When the (100) face of ZrPtSi2 (Pmn21, #31) (4.1 Å slab) is calculated with DFT-PBEsol, the surface formation energy is 1.48 J m⁻².
As measured, Y2Zn17 (R-3m) has a formation enthalpy of -533 kJ/mol (298 K, Zn vapour pressure). We ran LAK on Y2Zn17 (R-3m, #166) (remark: doubtful: it includes the strain energy of another functional's geometry) and found that its heat of formation is -0.25 eV per atom.
When SnPt2S2Se4 (C2) is calculated with DFT-PBEsol, the directionally averaged hole effective mass (harmonic mean) is 0.618 m₀.
We ran HSE03 on Sr2ScRuO6 (R-3, #148) and found that its total magnetic moment per atom is 0.30 μB/atom.
Measurements on BN (cubic, F-43m) find an electron affinity of -0.3 eV. When a sheet of BN (P-6m2) (4 layers) is calculated with HSE06@PBE (remark: doubtful), the E_vac − E_CBM is 1.04 eV.
We ran PET-OMAD-S (machine-learned potential) on ordered Sr1.5Ca1.5AuZn0.5Hg0.5 (Amm2, #38) and found that its heat of formation is -0.47 eV per atom.
We ran PET-MAD-S 1.6 (machine-learned potential) on HfTa3 (Cmmm, #65) and found that its atomic volume is 19.0 Å^3/atom.
We ran DFT-PBE on Ga4Al3Zn (Cm, #8) and found that its atomic volume is 19.6 Å^3/atom.
We ran DFT-PBEsol on the (11-20) face of ordered AlP0.2As0.8 (R3m, #160) (8.0 Å slab) (remark: doubtful: it includes the strain energy of another functional's geometry) and found that its surface formation energy is 0.87 J m⁻².
Experiment gives bulk TiO2 (brookite, Pbca) a band gap of 3.1 eV. When the (010) face of brookite TiO2 (9.3 Å slab) is calculated with DFT-HSE06, the computed bandgap is 4.21 eV.
When the (100) surface of Cu5Al (C2/m) (6.3 Å film) is calculated with EAM (force field), the surface formation energy is 1.30 J m⁻².
In the lab, BaFe2S3 (Cmcm) shows a volume of 21.70 Å³/atom (diffraction). We ran SevenNet-0 (machine-learned potential) on BaFe2S3 (Cmcm, #63) and found that its atomic volume is 20.1 Å^3/atom.
When WMoIrCo2Cu3 (Pm, #6) is calculated with DFT (LDA) (remark: doubtful: it includes the strain energy of another functional's geometry), the mixing enthalpy with respect to Amm2 WMoIrCo5 and Amm2 WMoIrCu5 is 40.89 meV atom⁻¹.
We ran DFT-PBE on TiC2O6 (C222, #21) and found that its computed bandgap is 2.67 eV.
When the (110) face of PbSn4Se5 (I4/mmm, #139) (12.0 Å slab) is calculated with DFT-PBEsol, the computed minimum direct band gap is 0.394 eV.
When the (001) face of rutile MoO2 (P42/mnm, #136) (6.7 Å slab) is calculated with rVV10, the density of electronic states g(E) within roughly 0.2 eV on either side of the Fermi level is 0.225 states/eV per atom.